DFT results

Experimentally, BN (phase not stated) has a formation enthalpy of -254.1 kJ/mol, or -1.317 eV/atom (298 K). With DFT-HSE06, we obtain for BN [Amm2] an energy of formation of -1.17 eV per atom. Calculations on Sn4Cu2Fe6Ho3 [P63mc] with DFT-PBEsol yield a density of 9.39 g/cm³, an energy above competing phases of 153 meV/atom and a states at Fermi level of 0.79 per eV per atom. With DFT-r2SCAN, we obtain for CoYC (1 0 0) [P4/mmm] a surface energy of 1.29 J/m². Calculations on Be2Ni2P [P3m1] with DFT-r2SCAN yield a bulk modulus of 174 GPa. With DFT-r2SCAN, we obtain for ZnLi2SeS [R3m] a shear modulus of 18.3 GPa and a Young's modulus of 47.7 GPa. Calculations on ordered Mg0.5Cd2.5As2 [Ibca] with r2SCAN with spin-orbit coupling yield a spin splitting at the valence edge in r2SCAN of 0.000 meV, a linear coefficient of the valence edge's spin splitting in r2SCAN of 0.00 eV Å, a share of Rashba's pattern in the valence edge's spins in r2SCAN of 0.00 %, a spin splitting at the conduction edge in r2SCAN of 0.000 meV and a linear coefficient of the conduction edge's spin splitting in r2SCAN of 0.00 eV Å. Experiment gives TiSi2 (Fddd) a volume of 14.14 Å³/atom (diffraction). With DFT-r2SCAN, we obtain for hexagonal C40 TiSi2 a volume of 14.0 Å³ per atom. Calculations on CuBi2SbSe5 [Pnma] with a learned potential, harmonic, on a structure that the potential relaxed and DFT didn't yield a lowest optical phonon at Γ (negative if imaginary) by a learned potential of -20 cm⁻¹, a highest phonon at Γ without the LO shift by a learned potential of 231 cm⁻¹, a lowest phonon among the waves that double the cell (negative if imaginary) by a learned potential of -18 cm⁻¹, a most imaginary phonon (negative, or 0 if there is none) by a learned potential of -20 cm⁻¹ and a top of the phonon spectrum by a learned potential of 232 cm⁻¹. Calculations on Bi2NOF11 [P1] with r2SCAN+rVV10 yield an energy of formation of -1.74 eV per atom. With DFT-r2SCAN, we obtain for marcasite-type RuSb2 a lattice thermal conductivity along a at 300 K by the Boltzmann equation in r2SCAN of 23.88 W/(m K), a lattice thermal conductivity along b at 300 K by the Boltzmann equation in r2SCAN of 24.55 W/(m K), a lattice thermal conductivity along c at 300 K by the Boltzmann equation in r2SCAN of 23.23 W/(m K), a free path beyond which half of the heat is carried at 300 K by the Boltzmann equation in r2SCAN of 56.9 nm, a mean lattice thermal conductivity with one isotope of each element at 300 K by the Boltzmann equation in r2SCAN of 25.10 W/(m K) and a share of the heat-carrying phonons' scattering that is by four-phonon collisions at 300 K by the Boltzmann equation in r2SCAN of 5.2 %. With r2SCAN+U, we obtain for AlTiB2O6 [C2/c] (remark: the magnetic order is undecided) a largest atomic moment of 0.74 μB, a magnetisation of 0.15 T and a lead of parallel spins over the best other order of 0.0 meV per magnetic atom. Calculations on fluorite-type TmH2 (wavelength: 555, thickness: 200) with PBEsol, for the best-conducting or the mean polarisation yield an energy of the lowest plasmon for the best-conducting or the mean polarisation of 1.67 eV and a photon energy at which transitions between bands give an ε2 of 1 for the best-conducting or the mean polarisation of 2.17 eV. Calculations on Sr4Ge3O10 [I4/mmm] with DD-RSH-CAM with spin-orbit coupling yield a theoretical band gap of 4.22 eV. With Boltzmann equation in PET-MAD, on a structure that the potential relaxed and DFT didn't, we obtain for PtSiS [Pca21] (temperature: 300) a mean lattice thermal conductivity at 300 K by the Boltzmann equation in a learned potential of 36.53 W/(m K), a lattice thermal conductivity in its best direction at 300 K by the Boltzmann equation in a learned potential of 41.68 W/(m K), a lattice thermal conductivity in its worst direction at 300 K by the Boltzmann equation in a learned potential of 27.38 W/(m K), a ratio of the best direction's lattice thermal conductivity to the worst's at 300 K by the Boltzmann equation in a learned potential of 1.52, a mean lattice thermal conductivity with one isotope of each element at 300 K by the Boltzmann equation in a learned potential of 37.63 W/(m K) and a mean width of the phonons, as a share of their frequency, at 300 K by the Boltzmann equation in a learned potential of 0.24 %. Calculations on Gd2Si2O7 [P-1] with DFT-r2SCAN (remark: without LO-TO splitting) yield a top optical phonon of 1026 cm⁻¹. With DFT-HSE06, we obtain for Ga2ZnSiAs4 [I-42m] a theoretical band gap of 1.68 eV. Calculations on Al2GeTe [I-42d] (temperature: 300, mass of: Ge, mass: 127.6) with Boltzmann equation in r2SCAN+rVV10, with Ge's mass set to 127.6 yield a share of the lattice thermal conductivity that is tunnelling between modes at 300 K by the Boltzmann equation in r2SCAN, with one element's mass changed of 0.80 %, a share of the heat-carrying phonons' scattering that is by four-phonon collisions at 300 K by the Boltzmann equation in r2SCAN, with one element's mass changed of 9.8 %, a free path beyond which half of the heat is carried at 300 K by the Boltzmann equation in r2SCAN, with one element's mass changed of 296.9 nm, a lattice thermal conductivity along a at 300 K by the Boltzmann equation in r2SCAN, with one element's mass changed of 21.75 W/(m K), a lattice thermal conductivity along b at 300 K by the Boltzmann equation in r2SCAN, with one element's mass changed of 21.75 W/(m K) and a lattice thermal conductivity along c at 300 K by the Boltzmann equation in r2SCAN, with one element's mass changed of 20.19 W/(m K). Calculations on TcSc3C4 (1 1 2) [Immm] with DFT-r2SCAN yield a surface energy of 1.76 J/m². With r2SCAN, with independent particles, we obtain for ErTaRu2 [Fm-3m] a film's extinction coefficient k at 365 nm of 2.65 and a film's refractive index n at 365 nm of 3.68. Calculations on Ca4Ba3Li [R-3m] with DFT-r2SCAN yield a net moment of 0.00 μB per atom. Calculations on Ga9As8N [P1] with r2SCAN+rVV10 yield a shear modulus of 50 GPa and a Young's modulus of 125 GPa. With DFT-r2SCAN, we obtain for anti-La2O3-type Mg3N2 a net moment of 0.00 μB per atom. With r2SCANh, we obtain for Mg3CdZn4Si6As12S2 [Pmm2] a volume of 22.2 Å³ per atom. With r2SCAN+U, we obtain for InV3O8 [P1] a theoretical band gap of 1.02 eV.